PBEsol+SOC gives Mo₂RhCu (Pmmm, No. 47) (in the unit cell of Mo₂RhPt) a density of states within about 0.2 eV of the Fermi level of 0.709 states/eV per atom and a mean Fermi velocity of 4.278 10⁵ m/s. HSE06 gives PdNi₃Si₄ (Amm2, No. 38) ((100)-plane biaxial strain: -1%) a density of states within about 0.2 eV of the Fermi level of 0.203 states/eV per atom. AM05 gives CaAu2In (Fm-3m) a density of states within about 0.2 eV of the Fermi level of 0.382 states/eV per atom and a mean Fermi velocity of 9.674 10⁵ m/s. SCAN predicts that Nb3Ru2Mo4 (P-3m1) (remark: doubtful) has a density of states within about 0.2 eV of the Fermi level of 0.880 states/eV per atom. HSE06 gives VWPt2 (Cmmm) a density of states within about 0.2 eV of the Fermi level of 0.456 states/eV per atom, a mean Fermi velocity of 5.376 10⁵ m/s, a shear modulus (Hill average) of 166.5 GPa, a Young's modulus (Hill average) of 421.9 GPa, a Poisson's ratio (Hill average) of 0.267 and a longitudinal speed of sound in a polycrystal of 5.416 km/s. r²SCAN+D3(BJ) predicts that PdAu (C2/m, No. 12) has a density of states within about 0.2 eV of the Fermi level of 0.690 states/eV per atom and a mean Fermi velocity of 4.003 10⁵ m/s. LDA predicts that Ti₂S₂SeTe (P3m1, No. 156) has a density of states within about 0.2 eV of the Fermi level of 0.384 states/eV per atom. r²SCAN gives Ir₂CuZn (P4mm, No. 99) (+1.5% axial strain along [100] at fixed cross-section) a density of states within about 0.2 eV of the Fermi level of 0.715 states/eV per atom, a mean Fermi velocity of 3.629 10⁵ m/s, an energy relative to the unstrained cell of 3.855 meV/atom and a uniaxial stress, positive in tension of 5.797 GPa. TM gives HfRuIrGa (F-43m) a density of states within about 0.2 eV of the Fermi level of 0.079 states/eV per atom. HSE06 gives MgScCu (P6̄2m, No. 189) (in the unit cell of MgScRh) a density of states within about 0.2 eV of the Fermi level of 0.716 states/eV per atom. r²SCAN predicts that SrLaRu₂Sn₂ (P4mm, No. 99) has a density of states within about 0.2 eV of the Fermi level of 0.724 states/eV per atom, a Drude plasma energy (mean over directions) of 2.147 eV, a Drude plasma energy (in the basal plane) of 2.231 eV, a Drude plasma energy (along c) of 1.969 eV, a resistivity times mean free path, ρλ (mean over directions) of 26.09 10⁻¹⁶ Ω m² and a resistivity times mean free path, ρλ (in the basal plane) of 23.88 10⁻¹⁶ Ω m². LDA predicts that Al₂In₂NAsSb₂ (Fmm2, No. 42) has a density of states within about 0.2 eV of the Fermi level of 0.100 states/eV per atom. HSE06 predicts that VTaC (P2₁/m, No. 11) has a density of states within about 0.2 eV of the Fermi level of 0.233 states/eV per atom. MS2 predicts that Ti₂AlRh (P4/mmm, No. 123) has a density of states within about 0.2 eV of the Fermi level of 1.048 states/eV per atom and a mean Fermi velocity of 3.282 10⁵ m/s. PBEsol gives ZrTe (P6̄m2, No. 187) ((101̄0)-plane biaxial strain: +1.6%) a density of states within about 0.2 eV of the Fermi level of 0.131 states/eV per atom, an energy relative to the unstrained cell of 6.780 meV/atom, a mean in-plane stress, positive in tension of 2.957 GPa and a mean Fermi velocity of 2.715 10⁵ m/s. AM05 gives ScRhAu₂ (P4/mmm, No. 123) (under uniaxial strain of -3% in the [110] direction) a density of states within about 0.2 eV of the Fermi level of 0.121 states/eV per atom and a uniaxial stress, positive in tension of -7.287 GPa. r²SCAN gives Mn4SSe3 (Cm) (on the lattice of Zn4SSe3) a density of states within about 0.2 eV of the Fermi level of 0.185 states/eV per atom, a spin polarisation near the Fermi level of -59.79 % and a largest spin moment on one atom of 4.423 μB. PBEsol gives Zn₃Al (P6₃/mmc, No. 194) a density of states within about 0.2 eV of the Fermi level of 0.289 states/eV per atom. r²SCAN predicts that BaSrNi₂Ru₂Ge₄ (C222, No. 21) (in the unit cell of BaCaNi₂Ru₂Ge₄) has a density of states within about 0.2 eV of the Fermi level of 0.368 states/eV per atom. TASK predicts that SrCaN₄ (C2, No. 5) has a density of states within about 0.2 eV of the Fermi level of 0.433 states/eV per atom. HSE06 gives Ba₂BiSb₂ (Immm, No. 71) a density of states within about 0.2 eV of the Fermi level of 0.352 states/eV per atom. BLYP gives Zr₃Co₂In₃ (P6̄2m, No. 189) a density of states within about 0.2 eV of the Fermi level of 0.542 states/eV per atom. MGGAC gives In₈SnPb (C2/m, No. 12) ((010)-plane biaxial strain: -2.4%) a density of states within about 0.2 eV of the Fermi level of 0.447 states/eV per atom. PBEsol gives full-Heusler Co₂FeSi a density of states within about 0.2 eV of the Fermi level of 1.181 states/eV per atom, a mean Fermi velocity of 2.147 10⁵ m/s, a spin polarisation near the Fermi level of -68.76 % and a largest spin moment on one atom of 2.723 μB. Experiment gives it an ordered moment of 2.6 μB (L2_1 full Heusler, for Fe, 300 K, XMCD at L2). TM gives Ba₂Zn₃Al (Cm, No. 8) a density of states within about 0.2 eV of the Fermi level of 0.699 states/eV per atom. PBEsol gives BaCaZn₂Pb₂ (P3̄m1, No. 164) a density of states within about 0.2 eV of the Fermi level of 0.242 states/eV per atom. vdW-DF gives BaRu2BP (I4mm) a density of states within about 0.2 eV of the Fermi level of 0.246 states/eV per atom. PBEsol predicts that BaAs₂InS₄ (I222, No. 23) has a density of states within about 0.2 eV of the Fermi level of 0.203 states/eV per atom. vdW-DF3-opt2 gives Au₂Sn (I4/mmm, No. 139) a density of states within about 0.2 eV of the Fermi level of 0.278 states/eV per atom. vdW-DF-cx predicts that Ca2Cu2SiGe (P-6m2) (remark: doubtful: it relaxed to a cell whose proportions differ from the given one's by over 8%) has a density of states within about 0.2 eV of the Fermi level of 0.730 states/eV per atom. HSE06 predicts that NiCu2Zn (P4/mmm) has a density of states within about 0.2 eV of the Fermi level of 0.220 states/eV per atom and a mean Fermi velocity of 8.504 10⁵ m/s. r²SCAN predicts that C49 TiSi2 (Cmcm) (+2% biaxial strain in the (100) plane, other dimensions held) has a density of states within about 0.2 eV of the Fermi level of 0.255 states/eV per atom, an energy relative to the unstrained cell of 10.80 meV/atom and a mean in-plane stress, positive in tension of 5.857 GPa.